Simulation summary

[r2SCAN] B2NAs (space group #115): c33 = 461.0 GPa, c44 = 193.8 GPa, ν_VRH = 0.159, Vickers hardness H_V from an empirical formula = 27.55 GPa, polycrystalline longitudinal sound velocity = 9.686 km/s, isotropic aggregate V_S = 6.170 km/s
[PW91] ScNa3As2 (space group #65), pressure: 2 GPa: theoretical energy band gap = 0.0 eV
[PBEsol] Sn2ZrBa3O9 (space group #123) (remark: without LO-TO splitting): highest optical phonon frequency at Γ = 714 cm⁻¹
[PBEsol] Al2Eu (space group #227): cell volume per atom = 21 Å³/atom
[SevenNet-l3i5 (machine-learned potential)] ordered Sn0.25Si0.75 (space group #42), (010) plane strained biaxially by +1.5%, remaining dimensions unchanged: lowest zone-centre optic mode frequency (negative when imaginary) = 136.3 cm⁻¹
[PBEsol] SnCsClI2 (space group #47): cell volume per atom = 41 Å³/atom
[r2SCAN] In2LuLaO6 (space group #155): cell volume per atom = 14 Å³/atom
[r2SCAN] Mg3ZnO4 (space group P4/mmm), at 20 GPa: cell volume per atom = 9 Å³/atom
[r2SCAN+D4] GaAlAs2 (space group Cm): theoretical minimum vertical band gap = 1.579 eV
[PBEsol] CdMgSeTe (space group #25): cell volume per atom = 30 Å³/atom
[rSCAN] ordered Ta0.5Nb0.5Ni3 (space group #25), +1.5% isotropic strain within the (100) plane: average DOS within approximately ±0.2 eV of the Fermi level = 0.608 states/eV per atom, ΔE vs. the undeformed cell = 7.011 meV/atom, mean in-plane normal stress in the tension-positive convention = 6.005 GPa
[LDA+U] ZnSnO3 (space group R32), at 5 GPa: cell volume per atom = 11 Å³/atom
[PBE] Er3PrFe14Si6 (space group P6/mmm): cell volume per atom = 14 Å³/atom
[PBEsol] VMnP2 (space group #31), ε_[100] = -2%, uniaxial: cell volume per atom = 12 Å³/atom
[optB88-vdW] AlNb3CN3 (space group #25) (remark: doubtful: it includes the strain energy of another functional's geometry): formation energy from the elements = -1.0 eV per atom
[r2SCAN] ordered Mg0.5Zn0.5O (space group #8), ε_[010] = -2.4%, uniaxial: ΔE vs. the undeformed cell = 2.931 meV/atom, uniaxial stress (tension positive) = -3.266 GPa
[PBE] MoNbV2O8 (space group #65), +1% isotropic strain within the (100) plane: magnetic moment per atom = 0.4 μB per atom
[r2SCAN] ordered NiSi0.25Ge0.75 (space group #6), -1% isotropic strain within the (001) plane: longest Ni–X distance (X = first-shell neighbor) = 2.858 angstrom, strain perpendicular to the (001) plane = 1.020 %
[PBE] Cs6OCl4 (space group #167), -1% isotropic strain within the (0001) plane: ΔE vs. the undeformed cell = 0.662 meV/atom, mean in-plane normal stress in the tension-positive convention = -0.218 GPa
[WC] Hf3Zr2N5 (space group R-3m), -1.5% biaxial strain in the (0001) plane: average DOS within approximately ±0.2 eV of the Fermi level = 0.330 states/eV per atom
[SCAN] TlGa3AlSb5 (space group R3m) (remark: doubtful: it includes the strain energy of another functional's geometry): formation energy from the elements = -0.1 eV per atom
[vdW-DF-cx] WNbS4 (space group #187): formation energy from the elements = -1.1 eV per atom
[LDA] cubic TiBaO3 (space group #221), P = 4 GPa, initial structure Pm-3m: compression modulus = 216 GPa [experiment: TiBaO3 (cubic perovskite, Pm-3m) at ambient pressure: bulk modulus 200 GPa]
[PBEsol] GaAlN2 (space group Pmc21): longest Ga–X distance (X = first-shell neighbor) = 1.960 angstrom
[CHGNet 0.3.0 (machine-learned potential)] VO2(B), pressure: 3 GPa: cell volume per atom = 12 Å³/atom [experiment: VO2 (C2/m) at ambient pressure: volume 11.42 Å³/atom (diffraction)]
[LDA] Zn2MgO3 (space group #44), -0.8% isotropic strain within the (001) plane: ΔE vs. the undeformed cell = 0.432 meV/atom, mean in-plane normal stress in the tension-positive convention = -0.758 GPa
[GFN1-xTB (tight binding)] B4P2AsSb (space group R3m) (remark: without LO-TO splitting): highest optical phonon frequency at Γ = 781 cm⁻¹
[SCAN] cubic ZrSrO3: cell volume per atom = 14 Å³/atom [experiment: ZrSrO3 (Pnma): volume 13.79 Å³/atom (diffraction)]
[SevenNet-l3i5+D3(BJ) (machine-learned potential)] trigonal Te (space group P3121), +1% uniaxial strain along [1-100] (remark: without LO-TO splitting): highest optical phonon frequency at Γ = 104 cm⁻¹ [experiment: unstrained Te (P3221): highest zone-centre phonon 141 cm⁻¹ (Raman at room temperature)]
[r2SCAN] HgPbTe2 (space group #166), pressure: 1 GPa: cell volume per atom = 31 Å³/atom
[PET-OMat-S (machine-learned potential)] ZnCoCs6Cl10 (space group #121): c44 = 8.05 GPa, ν_VRH = 0.276, polycrystalline longitudinal sound velocity = 2.422 km/s, isotropic aggregate V_S = 1.347 km/s, Debye temperature derived from elastic moduli = 134.6 K
[r2SCAN] In2ZnCoLi4 (space group #160), -0.8% isotropic strain within the (10-10) plane: average DOS within approximately ±0.2 eV of the Fermi level = 0.420 states/eV per atom